DFT results

Compound, Space group, Method, Volume [Å³/atom], experimental value
B6P, R-3m, r2SCAN+D4, 8.7, -
rock-salt CaTe, Fm-3m, r2SCAN+rVV10, 32.0, volume = 31.93 Å³/atom (diffraction)